PET-OMAD-S (machine-learned potential) run on AgRhSe2 in R-3m finished: single-crystal elastic constant C44 = 3.73 GPa, ν (Hill average) = 0.448, longitudinal sound velocity v_l (polycrystalline) = 3.405 km s⁻¹, polycrystalline transverse sound velocity = 1.046 km s⁻¹, θ_D from the mean sound velocity = 133.8 K
r2SCAN+D3(BJ)-ATM+SOC run on Au4 Rb4 S1 Se2 Te1 in Imm2, #44 finished: effective mass of electrons = 0.46 m0
r2SCAN meta-GGA run on Ag1 Cl4 Cu3 in I-42m, #121, under biaxial strain of +1.6% in the (001) plane finished: min. optical phonon freq. at Γ (imag. as negative) = 17.10 cm⁻¹
PET-OMat-S (machine-learned potential) run on NaLiZnSe2 in P3m1 finished: K_0 = 32 GPa
HSE06 hybrid DFT run on N1 Pt1 Ta3 in Pmmm, #47, lattice fixed to that of V3PtN finished: density of states within about 0.2 eV of the Fermi energy = 0.421 states/eV per atom
r2SCAN+D3(BJ)-ATM run on Cs1 H2 Na1 Pd1 in I4mm, #107, +1.5% equibiaxial strain in (001), other strain components zero (remark: doubtful) finished: one-third of the trace of the high-frequency dielectric tensor = 6.499, n_∞ (orientational average) = 2.549
evGW0@r2SCAN run on ZrAuAl in F-43m finished: computed lowest direct bandgap = 0.989 eV
HISS run on Ag2 S3 Si1 in Cc, #9 (remark: without LO-TO splitting) finished: highest optical phonon frequency at Γ = 602 cm⁻¹
rev-vdW-DF2 run on gamma-InSe in R3m, at 2 GPa finished: volume = 28.0 Å³/atom
DFT (PBEsol) run on C15 HfNi2 in Fd-3m, #227 (remark: doubtful: two programs disagree under PBEsol) finished: orientation-averaged ρλ product = 14.49 10⁻¹⁶ Ω m²
DFT (PBEsol) run on Au1 Ca1 Pd1 Zn1 in R3m, #160, lattice fixed to that of CaPdCuZn finished: density of states within about 0.2 eV of the Fermi energy = 0.353 states/eV per atom, Fermi velocity averaged over the Fermi surface = 7.674 10⁵ m/s, Drude plasma energy ħω_p averaged over directions = 5.856 eV, bare in-plane plasma frequency ω_p,ab = 6.382 eV, ħω_p,c = 4.628 eV, orientation-averaged ρλ product = 12.57 10⁻¹⁶ Ω m²
HSE06 hybrid DFT run on Ti2ZnAl in I4/mmm finished: single-crystal elastic constant C13 = 102.4 GPa, single-crystal elastic constant C33 = 149.3 GPa, single-crystal elastic constant C44 = 113.0 GPa, ν (Hill average) = 0.315, longitudinal sound velocity v_l (polycrystalline) = 6.069 km s⁻¹, polycrystalline transverse sound velocity = 3.152 km s⁻¹
r2SCAN meta-GGA run on O8 Ru3 Ti1 in Immm, #71 finished: density of states within about 0.4 eV of the Fermi energy = 0.594 states/eV per atom
HSE06 hybrid DFT run on In1 Ir1 Rh1 Zr1 in I-4m2, #119 finished: computed electronic band gap = 0.00 eV
HSE06 hybrid DFT run on 2H-SiC in P63mc, +1% uniaxial strain along [11-20] finished: computed electronic band gap = 3.19 eV; vs lab value: unstrained SiC (2H, P63mc): band gap 3.3 eV (298 K, indirect, approximate)
r2SCAN+D3(BJ)-ATM run on benitoite-type BaSi4O9 finished: one-third of the trace of the high-frequency dielectric tensor = 2.754, n_∞ (orientational average) = 1.659, refractive index difference n_e − n_o = -0.025
HISS run on Ca4 O10 Zr3 in I4/mmm, #139 finished: min. optical phonon freq. at Γ (imag. as negative) = -160.1 cm⁻¹
HSE06 hybrid DFT run on Al1 B2 N3 in Cmc2_1, #36, under biaxial strain of +2% in the (001) plane finished: computed electronic band gap = 5.63 eV
PET-MAD-S 1.6 (machine-learned potential) run on CsRbCa2P2 in P4mm finished: min. optical phonon freq. at Γ (imag. as negative) = 54.13 cm⁻¹, average lattice thermal conductivity at room temperature = 2.000 W m-1 K-1, κ_L perpendicular to c at room temperature = 2.632 W m-1 K-1, κ_L along the c axis at room temperature = 0.734 W m-1 K-1, directionally averaged lattice thermal conductivity at room temperature without isotope scattering = 2.020 W m-1 K-1
r2SCAN+D3(BJ) run on Al1 Se1 in R3m, #160 finished: computed lowest direct bandgap = 2.703 eV
DFT (PBEsol) run on Ga3AlNAs3 in Pm finished: volume = 19.1 Å³/atom
PET-OMAD-S (machine-learned potential) run on Ni3In2Se2 in R-3m, -2.25% biaxial strain in the (11-20) plane, other dimensions held (remark: without LO-TO splitting) finished: highest optical phonon frequency at Γ = 352 cm⁻¹
HSE06 hybrid DFT run on Au1 I4 K5 in I4/mmm, #139 finished: computed lowest direct bandgap = 3.631 eV
HSE06 hybrid DFT run on As1 K3 O9 Ta2 in P-3m1, #164 finished: computed lowest direct bandgap = 4.510 eV
r2SCAN+D3(BJ) run on w-BN in P63mc, -1% biaxial strain in the (11-20) plane finished: volume = 5.8 Å³/atom; vs lab value: unstrained BN (F-43m): volume 5.91 Å³/atom (diffraction)
DFT (PBEsol) run on Al3 Pd2 Y1 in P6/mmm, #191, under biaxial strain of +3% in the (10-10) plane finished: volume = 17.9 Å³/atom
PET-MAD-S 1.6+D3(BJ) (machine-learned potential) run on ordered GaAs0.6Sb0.4 in R3m, #160 finished: E_form = -0.32 eV/atom
HSE06 hybrid DFT run on Al4 As1 Se3 in I4/mmm, #139 (remark: without LO-TO splitting) finished: highest optical phonon frequency at Γ = 235 cm⁻¹
rVV10 run on Al1 S3 Si1 in P-31m, #162 finished: harmonic mean of the directional hole effective masses = 1.259 m0, Voigt–Reuss–Hill shear modulus = 20.75 GPa, polycrystalline Young's modulus (Hill) = 53.26 GPa, single-crystal elastic constant C11 = 154.9 GPa, single-crystal elastic constant C12 = 40.97 GPa
r2SCAN+D3(BJ)-ATM run on anti-CdI2-type Ti2O, +1% strain applied along the [1-100] axis finished: density of states within about 0.2 eV of the Fermi energy = 0.319 states/eV per atom, Fermi velocity averaged over the Fermi surface = 4.251 10⁵ m/s, strain energy per atom = 1.080 meV/atom, axial stress under uniaxial loading (tensile positive) = 2.964 GPa
HSE06+D3 run on Al1 Br6 Rh1 in C2, #5 finished: computed lowest direct bandgap = 3.124 eV
DFT (PBEsol) run on YTiPdCu in F-43m finished: density of states within about 0.2 eV of the Fermi energy = 1.269 states/eV per atom, Fermi velocity averaged over the Fermi surface = 2.587 10⁵ m/s, spin polarization near the Fermi level = 28.47 %, largest local magnetic moment (spin contribution) = 0.541 μB, Drude plasma energy ħω_p averaged over directions = 4.285 eV, orientation-averaged ρλ product = 8.999 10⁻¹⁶ Ω m²